First-principles data

Compound; Theory; E_f [eV atom⁻¹]; expt.
demicheleite-(I) (BiSI); r2SCAN+rVV10; -0.50; formation enthalpy = -120 kJ/mol (at 298 K, by electromotive force measurements)